First-principles data

r2SCAN meta-GGA predicts that NaBa2Mg2Sb2As [P6_3/mmc] has a calculated band gap of 1.14 eV.

DD-r2SCANH with spin-orbit coupling gives cubic BaSnO3 [Pm-3m] a calculated band gap of 3.56 eV. As measured, it has a band gap of 2.99 eV (cubic perovskite, single crystal, 300 K, optical absorption).

r2SCAN meta-GGA predicts that NaZrS2 [R-3m] has a calculated band gap of 0.00 eV.

HSE06 hybrid DFT gives Na2Si(O2)3 [P321] a calculated band gap of 4.47 eV.

HSE06 hybrid DFT gives Ba4SnS5 [I4/mmm] a calculated band gap of 1.49 eV.

HSE06 hybrid DFT gives B2CN2 [Cm] a calculated band gap of 2.09 eV.

HSE06 hybrid DFT gives SbAsBr6 [R3] a calculated band gap of 3.33 eV.

HSE06 hybrid DFT gives Sn2Ta2O7 [I4_1md] a calculated band gap of 2.58 eV.